DFT results

Formula  Symmetry  System  Theory  Remark  Result  measured
calcite-type gallium borate  -  -  r2SCAN, averaged at 300 K, over all directions  -  mean hole effective mass mh* 2.40 m0  -
Ga3Sr3SbSi2O14  P321, no. 150  -  an estimate of Ce³⁺'s light (r2SCAN+U ΔSCF and a learned potential's force constants)  -  predicted Stokes shift ΔS of the Ce³⁺ activator 0.39 eV; estimated FWHM of each of the two Ce³⁺ emission bands at 300 K 253 meV  -
Cd5SeS4  R3m, no. 160  Cu substituting for Cd  r2SCAN+rVV10, against HSE06's band edges  -  donor depth below Ec 1.52 eV; acceptor level above the VBM 0.94 eV; depth of the defect's deepest level from the nearer band edge 0.77 eV  -
Cu-Be-Al compound CuBe4Al  F-43m, no. 216  -  r2SCAN  -  theoretical density 3.70 g cm⁻³; E_compound − E_competing phases 6 meV/atom; cohesive energy Ec 3.87 eV/atom; electronic DOS g(EF) 0.12 per eV per atom  -
Hg4BeSe5  I-4  (210) surface  r2SCAN+D3  -  semi-local DFT ionization potential (IP) 5.60 eV; semi-local DFT electron affinity (EA) 5.44 eV  -
HgP2  P43212  -  DD-r2SCANH with spin-orbit coupling  -  excess of the smallest direct bandgap over the fundamental bandgap at the DD-r2SCANH level 0.11 eV  -
AgGaSeS  Cc  -  r2SCAN+rVV10  -  K0 60 GPa  -
LaNi3Ge2 (lanthanum nickel germanide)  Imma, no. 74  -  r2SCAN  -  cell volume per atom 16 Å^3/atom  -
CeB2C2  P4/mbm, no. 127  -  PBEsol  -  cell volume per atom 11 Å^3/atom  volume 11.22 Å³/atom (diffraction)
Ga2ZnSiAs4  I-42m, no. 121  -  r2SCAN+rVV10, Reuss's bound at 300 K  -  Reuss bulk modulus KR at 300 K (r2SCAN) 75.1 GPa  -
SnAg2Te2S  Cmc2_1, no. 36  -  r2SCAN+rVV10  -  theoretical density 5.80 g cm⁻³; E_compound − E_competing phases 70 meV/atom; cohesive energy Ec 3.12 eV/atom  -
Nd3Cu4Ge4  Immm  -  PBEsol  4f moments left out  magnetization M 0.0 μ_B/atom  -
Cr3RhN  Pm-3m  -  PBEsol  -  cell volume per atom 11 Å^3/atom  -
Ga2Al4O10  Pnnm, no. 58  -  r2SCAN+rVV10  -  theoretical density 3.54 g cm⁻³; E_compound − E_competing phases 136 meV/atom; cohesive energy Ec 5.74 eV/atom  -
Ta2FeAl3  P63/mmc  -  r2SCAN  -  formation energy E_f of the most favorable swap defect between two different elements 0.10 eV  -
Ge2Te3  P-1  -  r2SCAN+rVV10  -  theoretical density 4.97 g cm⁻³; E_compound − E_competing phases 15 meV/atom; cohesive energy Ec 3.17 eV/atom  -
CaVO2 (calcium vanadium oxide)  R-3m, no. 166  -  r2SCAN+U  -  cell volume per atom 12 Å^3/atom  -
La3NS3  Pnma, no. 62  -  r2SCAN+D4  -  cell volume per atom 24 Å^3/atom  -
Ba3Sr4O7  Immm  -  r2SCAN+rVV10  -  heat of formation -2.9 eV/atom  -
Y2O3  R-3c  -  HSE06  -  calculated bandgap energy 6.0 eV  Y2O3 (bixbyite, Ia-3): band gap 5.5 eV
Dy2PdGe (dysprosium palladium germanide)  P2_1/m, no. 11  (11-2) surface plane  r2SCAN  -  E_vac − EF 3.7 eV  -
RuSb (ruthenium antimonide)  Pnma, no. 62  (111) surface plane  PBEsol  -  E_vac − EF 4.6 eV  -
LiW2O6 (lithium tungsten oxide)  Immm, no. 71  -  r2SCAN  -  cell volume per atom 11 Å^3/atom  -
palmierite-type barium orthovanadate  -  -  HSE06 with spin-orbit coupling  -  HSE06 direct–fundamental gap difference including SOC 0.18 eV; SOC-induced band gap narrowing (HSE06) 0.01 eV  -